CuPt-ordered In₀.₅Ga₀.₅Sb(11-20) surface (R3m), 11.2 Å thick film
functional: GGA-PBEsol
mean distance to the nearest neighbour: 2.683 Å
distance between the film's outermost nuclei: 9.755 Å
shortest distance between two atoms: 2.631 Å

CdGeSe₂ (R3m), 2D form, thickness 1 layer
functional: LDA
remark: doubtful
electron affinity: 5.79 eV

LaCuSi (P6₃/mmc), substitutional gallium impurity at the silicon site, 1 out of 8
functional: PET-MAD-S 1.6 (machine-learned potential)
substitution energy: 0.63 eV

ordered AlAs₀.₅Sb₀.₅(11-20) surface (R3m), 8.5 Å thick film
functional: SCAN
electron affinity: 4.17 eV

ordered Sn₀.₅Si₀.₅C(110) surface (I-42d), 8.4 Å thick film
functional: GGA-PBE
ionization potential: 5.02 eV

Ti2NbCN2 (P3m1), Se substituting for C, 1 in 4
functional: GGA-PBEsol
remark: doubtful: it includes the strain energy of another functional's geometry
substitution energy: 2.81 eV

Cd₃F₂Br₄(100) surface (I4/mmm), 16.2 Å thick film
functional: PBE+D4
electron affinity: 5.44 eV

ordered Ba₀.₅Sr₀.₅TiO₃ (I4mm), substitutional nitrogen impurity at the oxygen site (site 2 of 2), with 8.33% nitrogen
functional: mBJ
net spin moment of the cell: 1 μB
largest spin moment on one atom: 0.576 μB

W2Se3Te (C2/m), sheet, 1 layer
functional: HSE06@PBE
computed band gap: 1.98 eV

2H-molybdenum disulfide (P6₃/mmc), substitutional aluminum impurity at the molybdenum site, 1 out of 8
functional: LDA
remark: doubtful: it includes the strain energy of another functional's geometry
substitution energy: 3.38 eV

ordered WSe₁.₂₅Te₀.₇₅ (P3m1)
functional: LDA
computed widest gap near the Fermi level: 0.427 eV
computed gap between filled and empty levels: 0.427 eV

Cu3Ti-type Cu₃Sn(100) surface, 8.5 Å thick film
functional: GGA-PBEsol
work function: 4.66 eV

ordered W₀.₅Mo₀.₅ (Cmmm)
functional: rev-vdW-DF2
density of states within about 0.2 eV of the Fermi level: 0.552 states/eV per atom

silver indium telluride chalcopyrite(110) surface, 9.0 Å thick film
functional: LDA
electron affinity: 4.25 eV

HfZrN₂O (Cm), neutral vacant hafnium site (site 1 of 3), 30-atom supercell
functional: r²SCAN
mean outward shift of the defect site's first shell of neighbours: 0.229 Å
largest shift of a host atom: 0.845 Å

HfPtGe₂(100) surface (Pmn2₁), 5.7 Å thick film
functional: AM05
remark: doubtful: it includes the strain energy of another functional's geometry
surface energy: 1.53 J/m²

zinc-blende ZnSe(110) surface, 10.0 Å thick film
functional: HSE
electron affinity: 3.35 eV
experimental value: electron affinity = 4.12 eV ((110) face, photoemission ionisation energy minus band gap)

ordered InP₀.₂₅As₀.₅Sb₀.₂₅ (Cmmm), neutral vacant antimony site, 32-atom simulation cell, with respect to the elemental phases
functional: PET-OMat-S (machine-learned potential)
defect formation energy: -0.41 eV

MnFeCl₄ (C2/m)
functional: rev-vdW-DF2
net moment: 1.50 μB per atom

SrCa2F6 (I4/mmm)
functional: GGA-PBEsol
shear modulus (Hill average): 37.83 GPa
Young's modulus (Hill average): 98.35 GPa
elastic constant C11: 128.2 GPa
elastic constant C12: 66.25 GPa
elastic constant C13: 48.53 GPa

ordered AlP₀.₂As₀.₈ (I-4m2)
functional: LDA
remark: doubtful
mean electron mass: 0.32 electron masses

beryllium bromide (Ibam), neutral vacant bromine site, beryllium-rich, 30 atoms/cell
functional: rev-vdW-DF2
defect formation energy: 2.06 eV

chalcopyrite cadmium tin arsenide
functional: PBE+D3
volume: 28.4 Å³ per atom

ordered In₀.₅Ga₀.₅N(11-20) surface (P3m1), 10.1 Å thick film
functional: revPBE+D3(BJ)
ionization potential: 5.21 eV

InGaBP₃ (P3m1), neutral vacant gallium site, 24-atom simulation cell, with respect to the elemental phases
functional: GGA-PBEsol
remark: doubtful
defect formation energy: 2.73 eV

MgY₂ (R32)
functional: GGA-PBEsol
lattice constant a: 5.916 Å
lattice constant c: 16.75 Å

ordered Si₀.₅Sn₀.₅ (F-43m), neutral vacant tin site, tin-rich, 32 atoms/cell
functional: r²SCAN
remark: doubtful
defect formation energy: 4.09 eV

In₃Ga₃S₃TeSe₂, 2D form
functional: GGA-PBE
remark: doubtful
electron affinity: 3.69 eV

cubic Ag2O (Pn-3m), (111) surface, 8.2 Å film
functional: WC
remark: doubtful: it includes the strain energy of another functional's geometry
surface energy: 0.65 J/m²

ZrPtSi(001) surface (Pnma), 7.6 Å thick film
functional: PET-OMAD-S (machine-learned potential)
surface energy: 2.37 J/m²

CuAu-I Al₀.₅Ga₀.₅As, neutral aluminum antisite on the gallium site, 32-atom supercell
functional: GGA-PBE
mean outward shift of the defect site's first shell of neighbours: -0.008 Å
largest shift of a host atom: 0.008 Å

ordered ZnS₀.₆Se₀.₄ (I-4m2), substitutional bismuth impurity at the zinc site (next to 4 S), 1 out of 25
functional: GGA-PBEsol
remark: doubtful
net spin moment of the cell: 0.250 μB
largest spin moment on one atom: 0.048 μB